DFT results

Calculations on Mn₃FeCoGe₃ (space group #182) with r²SCAN yield a mean density of states in a window of roughly ±0.4 eV centred on EF of 0.536 states/eV per atom, a spin polarisation near the Fermi level of -42.38 % and a maximum atom-resolved spin moment of 3.381 Bohr magnetons. With GGA-PBEsol, we obtain for Sr₂CaZr₃O₉ (space group #6) (remark: doubtful) a directional harmonic mean hole mass ⟨1/mh*⟩⁻¹ of 3.063 m₀. Calculations on Cs₂Li₂RhO₄ (space group #71) with r²SCAN (remark: doubtful: it includes the strain energy of another functional's geometry) yield an enthalpy of formation of -1.47 eV atom⁻¹. With r²SCAN, we obtain for In₈As₇Sb (space group #115) a V/N of 29.3 Å³ per atom. With rVV10, we obtain for Sn₂SiSSe₅ (space group #156) (in the Sn₂GeSSe₅ lattice) a GH of 15.01 GPa, an aggregate Young's modulus Y (VRH) of 39.12 GPa, a stiffness matrix element C11 of 80.83 GPa, a stiffness matrix element C12 of 33.77 GPa, a stiffness matrix element C13 of 20.52 GPa and a stiffness matrix element C33 of 30.23 GPa. Calculations on Sc₂Ge₂O₇ (space group #12) (pressurized to 9 GPa) with GLLB-SC yield a directional harmonic mean hole mass ⟨1/mh*⟩⁻¹ of 2.218 m₀. Calculations on CTe₂ (space group #136) with r²SCAN+D3(BJ) (remark: doubtful) yield a directional harmonic mean hole mass ⟨1/mh*⟩⁻¹ of 0.786 m₀. With MACE-MPA-0 (machine-learned potential), we obtain for SnGe₂SiO₈ (space group #65) (ε_[010] = -0.8%, uniaxial) a ΔE vs. the undeformed cell of 0.816 meV atom⁻¹ and a longitudinal stress in uniaxial tension (+) or compression (−) of -3.276 GPa. With PET-OMat-S (machine-learned potential), we obtain for Pd₂CuGa (space group #123) (-1.6% (001) biaxial strain) a ΔE vs. the undeformed cell of 3.500 meV atom⁻¹ and an avg. in-plane stress (+ = tension) of -2.599 GPa. Calculations on Mo3Mn5 (space group P4/mmm) with MVS (remark: doubtful) yield a mean density of states in a window of roughly ±0.2 eV centred on EF of 0.927 states/eV per atom, a spin polarisation near the Fermi level of -6.27 % and a maximum atom-resolved spin moment of 2.861 Bohr magnetons. Calculations on CoAu₂CuIn (space group #156) with GGA-PBEsol yield a mean density of states in a window of roughly ±0.2 eV centred on EF of 0.871 states/eV per atom, a spin polarisation near the Fermi level of -47.35 % and a maximum atom-resolved spin moment of 1.129 Bohr magnetons. Calculations on LiNaBi₂Te₄ (space group #10) with GGA-PBEsol yield a Debye characteristic temperature from elastic data of 176.7 K. Calculations on Cd₃Pb₂Se₃TeS (space group #8) with PET-OMat-S (machine-learned potential) yield a bulk modulus B0 of 31 GPa. Calculations on Ag₃TeF₈ (space group #21) with GGA-PBEsol yield a calculated bandgap energy of 0.00 eV. Calculations on Sr₂IrInO₆ (space group #12) (+1.5% (001) biaxial strain, out-of-plane dimension fixed) with HSE yield a magnetic moment of 0.20 μB/atom. Calculations on ZrNiAs (space group Cmcm) (+1.6% biaxial strain in the (001) plane) with HSE06+D3(BJ) yield a mean density of states in a window of roughly ±0.2 eV centred on EF of 0.569 states/eV per atom. Calculations on Mn5Sn2Si (space group Cmmm) with GGA-PBEsol yield a magnetic moment of 0.37 μB/atom. With HLE17, we obtain for ZrTiFe₂Ir₂In₂ (space group #115) (in the ZrTiFe₂Ir₂Al₂ lattice) a mean density of states in a window of roughly ±0.2 eV centred on EF of 0.177 states/eV per atom. With GGA-PBEsol, we obtain for CsKMgPb (space group #11) a bulk modulus B0 of 11 GPa. Calculations on La₂Au₂CuPt₃ (space group #8) with GGA-PBEsol yield a V/N of 19.8 Å³ per atom. With mBEEF, we obtain for Ni₃Pb (space group #221) (remark: doubtful: it includes the strain energy of another functional's geometry) an enthalpy of formation of 0.13 eV atom⁻¹. Calculations on CoPdSi₄ (space group #123) with LDA yield a V/N of 13.8 Å³ per atom. With PET-OMAD-S (machine-learned potential), we obtain for CaPdMg₆ (space group #123) a V/N of 24.9 Å³ per atom. With rev-vdW-DF2, we obtain for GeH3F2NOS (space group P-1) (at 0.5 GPa) (remark: doubtful) a directional harmonic mean hole mass ⟨1/mh*⟩⁻¹ of 4.481 m₀. Calculations on Pb3STeSe (space group C2/m) (-1.2% biaxial strain in the (100) plane) with HSE yield a maximum first-shell Pb–neighbour separation r_max of 3.193 Å and an εzz (z normal to the (100) plane) of 1.265 %. Calculations on K₂Sn₄SeS₇ (space group #1) (+3% (010) biaxial strain, out-of-plane dimension fixed) with r²SCAN yield a ΔE vs. the undeformed cell of 6.233 meV atom⁻¹ and an avg. in-plane stress (+ = tension) of 1.074 GPa. With rev-vdW-DF2, we obtain for HgF (space group #139) a V/N of 18.9 Å³ per atom. In the lab, it shows a volume of 18.25 Å³/atom (diffraction). With r²SCAN+rVV10, we obtain for WTi2S2Se2Te2 (space group P3m1) a mean density of states in a window of roughly ±0.4 eV centred on EF of 0.466 states/eV per atom. Calculations on MgLi₂SiS₄ (space group #5) with r²SCAN yield a strong optical absorption onset E_onset at 10 μm⁻¹ of 4.786 eV, a R(589 nm) of 13.25 %, an optical constant n at 589 nm of 2.145, an imaginary part of the refractive index at 589 nm of 0.000, an optical constant n at 193 nm of 2.519 and an imaginary part of the refractive index at 193 nm of 1.482. Calculations on CrWN₂ (space group #25) (+1.6% (001) biaxial strain) with MACE-MPA-0 (machine-learned potential) yield a V/N of 9.3 Å³ per atom. Calculations on PbAl₂S₄ (space group #97) with GGA-PBEsol yield a lowest optical-branch frequency at the BZ center (negative for an imaginary mode) of 14.90 cm⁻¹. Calculations on Li₅PS₄Cl₂ (space group #38) (ε_[010] = -1.5%, uniaxial) with PET-OMAD-S (machine-learned potential) yield a ΔE vs. the undeformed cell of 0.470 meV atom⁻¹ and a longitudinal stress in uniaxial tension (+) or compression (−) of -0.574 GPa.